WZn7 (Fm-3m); PBEsol; Poisson's ratio (Voigt–Reuss–Hill average): 0.311; polycrystalline longitudinal sound velocity: 4.581 km/s; S-wave velocity of the polycrystalline material: 2.397 km/s; Debye temperature derived from elastic moduli: 330.7 K
orthorhombic Sc3GaO (#47); PBEsol; Poisson's ratio (Voigt–Reuss–Hill average): 0.314; polycrystalline longitudinal sound velocity: 5.894 km/s; S-wave velocity of the polycrystalline material: 3.070 km/s; Debye temperature derived from elastic moduli: 403.0 K
cubic NbCo2Cu (#225); HSE06; Poisson's ratio (Voigt–Reuss–Hill average): 0.331
orthorhombic TaRuPtCu (#47); PBEsol; Poisson's ratio (Voigt–Reuss–Hill average): 0.306; polycrystalline longitudinal sound velocity: 5.163 km/s; S-wave velocity of the polycrystalline material: 2.731 km/s; Debye temperature derived from elastic moduli: 375.6 K
CoNiPd (Imm2); PBEsol; Poisson's ratio (Voigt–Reuss–Hill average): 0.309; polycrystalline longitudinal sound velocity: 5.774 km/s; S-wave velocity of the polycrystalline material: 3.037 km/s; Debye temperature derived from elastic moduli: 442.4 K
orthorhombic ZrCuGaAl (#47); PBEsol; Poisson's ratio (Voigt–Reuss–Hill average): 0.246; polycrystalline longitudinal sound velocity: 5.810 km/s; S-wave velocity of the polycrystalline material: 3.371 km/s; Debye temperature derived from elastic moduli: 444.0 K
cubic Sr3BiO (#221); PBEsol; Poisson's ratio (Voigt–Reuss–Hill average): 0.267; polycrystalline longitudinal sound velocity: 3.466 km/s; S-wave velocity of the polycrystalline material: 1.955 km/s; Debye temperature derived from elastic moduli: 216.1 K
L12 TiZn3 (#221); PET-OMAD-S (machine-learned potential); Poisson's ratio (Voigt–Reuss–Hill average): 0.275
cubic MgSiF6 (#225); HSE06; Poisson's ratio (Voigt–Reuss–Hill average): 0.266; polycrystalline longitudinal sound velocity: 7.632 km/s; S-wave velocity of the polycrystalline material: 4.307 km/s; Debye temperature derived from elastic moduli: 617.8 K
HfAuCu4 (F-43m); PBEsol; Poisson's ratio (Voigt–Reuss–Hill average): 0.307; polycrystalline longitudinal sound velocity: 4.666 km/s; S-wave velocity of the polycrystalline material: 2.462 km/s; Debye temperature derived from elastic moduli: 344.7 K
tetragonal NbW2Au3 (#123); PBEsol; Poisson's ratio (Voigt–Reuss–Hill average): 0.342; polycrystalline longitudinal sound velocity: 4.461 km/s; S-wave velocity of the polycrystalline material: 2.186 km/s; Debye temperature derived from elastic moduli: 288.3 K
Rb3SO4F (P-43m); PBEsol; Poisson's ratio (Voigt–Reuss–Hill average): 0.283; polycrystalline longitudinal sound velocity: 3.817 km/s; S-wave velocity of the polycrystalline material: 2.099 km/s; Debye temperature derived from elastic moduli: 258.2 K
cubic antiperovskite Mg3NSb; PET-OMAD-S (machine-learned potential); Poisson's ratio (Voigt–Reuss–Hill average): 0.220; polycrystalline longitudinal sound velocity: 6.141 km/s; S-wave velocity of the polycrystalline material: 3.678 km/s; Debye temperature derived from elastic moduli: 477.6 K
Mo6RuAg (Pm-3); PBEsol; Poisson's ratio (Voigt–Reuss–Hill average): 0.445
cubic HfIr7 (#225); PBEsol; Poisson's ratio (Voigt–Reuss–Hill average): 0.253; polycrystalline longitudinal sound velocity: 5.324 km/s; S-wave velocity of the polycrystalline material: 3.063 km/s; Debye temperature derived from elastic moduli: 414.9 K
YCu2Sn (Fm-3m); PBEsol; Poisson's ratio (Voigt–Reuss–Hill average): 0.327; polycrystalline longitudinal sound velocity: 4.364 km/s; S-wave velocity of the polycrystalline material: 2.213 km/s; Debye temperature derived from elastic moduli: 284.6 K
cubic BaRaCaSeO6 (#216); vdW-DF2; Poisson's ratio (Voigt–Reuss–Hill average): 0.242; polycrystalline longitudinal sound velocity: 5.386 km/s; S-wave velocity of the polycrystalline material: 3.140 km/s; Debye temperature derived from elastic moduli: 417.0 K
cubic V3Zn (#223); PBEsol; Poisson's ratio (Voigt–Reuss–Hill average): 0.394; polycrystalline longitudinal sound velocity: 5.828 km/s; S-wave velocity of the polycrystalline material: 2.433 km/s; Debye temperature derived from elastic moduli: 348.6 K
rhombohedral RbNaO (#166); PBEsol (remark: doubtful: two programs disagree under PBEsol); Poisson's ratio (Voigt–Reuss–Hill average): 0.213
cubic LuRu3B (#221); HSE06; Poisson's ratio (Voigt–Reuss–Hill average): 0.264; polycrystalline longitudinal sound velocity: 5.808 km/s; S-wave velocity of the polycrystalline material: 3.290 km/s; Debye temperature derived from elastic moduli: 450.4 K
cubic CaPdF6 (#225); HSE06; Poisson's ratio (Voigt–Reuss–Hill average): 0.326
orthorhombic La2NiCu (#38); PBEsol; Poisson's ratio (Voigt–Reuss–Hill average): 0.383; polycrystalline longitudinal sound velocity: 3.055 km/s; S-wave velocity of the polycrystalline material: 1.330 km/s; Debye temperature derived from elastic moduli: 157.6 K
cubic RhLiCu4 (#216); HSE06; Poisson's ratio (Voigt–Reuss–Hill average): 0.302; polycrystalline longitudinal sound velocity: 4.841 km/s; S-wave velocity of the polycrystalline material: 2.577 km/s; Debye temperature derived from elastic moduli: 365.8 K
Sr2InSi (Amm2); PBEsol; Poisson's ratio (Voigt–Reuss–Hill average): 0.220; polycrystalline longitudinal sound velocity: 4.110 km/s; S-wave velocity of the polycrystalline material: 2.463 km/s; Debye temperature derived from elastic moduli: 258.5 K
orthorhombic ordered Nb0.5Ta0.5W0.5Mo0.5 (#35); PBEsol; Poisson's ratio (Voigt–Reuss–Hill average): 0.341; polycrystalline longitudinal sound velocity: 5.092 km/s; S-wave velocity of the polycrystalline material: 2.499 km/s; Debye temperature derived from elastic moduli: 329.0 K
orthorhombic LaAuAl (#44); PBEsol; Poisson's ratio (Voigt–Reuss–Hill average): 0.321; polycrystalline longitudinal sound velocity: 3.694 km/s; S-wave velocity of the polycrystalline material: 1.897 km/s; Debye temperature derived from elastic moduli: 223.2 K
cubic LaO (#225); PBEsol; Poisson's ratio (Voigt–Reuss–Hill average): 0.284; polycrystalline longitudinal sound velocity: 5.507 km/s; S-wave velocity of the polycrystalline material: 3.023 km/s; Debye temperature derived from elastic moduli: 394.1 K [measured: Debye temperature 305 K (polycrystal, calorimetric, normal-state heat capacity)]
cubic La3Ge (#221); LDA; Poisson's ratio (Voigt–Reuss–Hill average): 0.279; polycrystalline longitudinal sound velocity: 3.543 km/s; S-wave velocity of the polycrystalline material: 1.961 km/s; Debye temperature derived from elastic moduli: 217.2 K
MgYGaSn (Pmmm); PBEsol; Poisson's ratio (Voigt–Reuss–Hill average): 0.252; polycrystalline longitudinal sound velocity: 4.425 km/s; S-wave velocity of the polycrystalline material: 2.549 km/s; Debye temperature derived from elastic moduli: 301.8 K
cubic MgNbCu4 (#216); HSE06; Poisson's ratio (Voigt–Reuss–Hill average): 0.320; polycrystalline longitudinal sound velocity: 5.137 km/s; S-wave velocity of the polycrystalline material: 2.642 km/s; Debye temperature derived from elastic moduli: 365.6 K
monoclinic TaNbRuCu (#10); PBEsol; Poisson's ratio (Voigt–Reuss–Hill average): 0.362; polycrystalline longitudinal sound velocity: 5.128 km/s; S-wave velocity of the polycrystalline material: 2.382 km/s; Debye temperature derived from elastic moduli: 323.6 K
hexagonal VCr3B8 (#191); PBEsol; Poisson's ratio (Voigt–Reuss–Hill average): 0.224; polycrystalline longitudinal sound velocity: 9.777 km/s; S-wave velocity of the polycrystalline material: 5.831 km/s; Debye temperature derived from elastic moduli: 982.6 K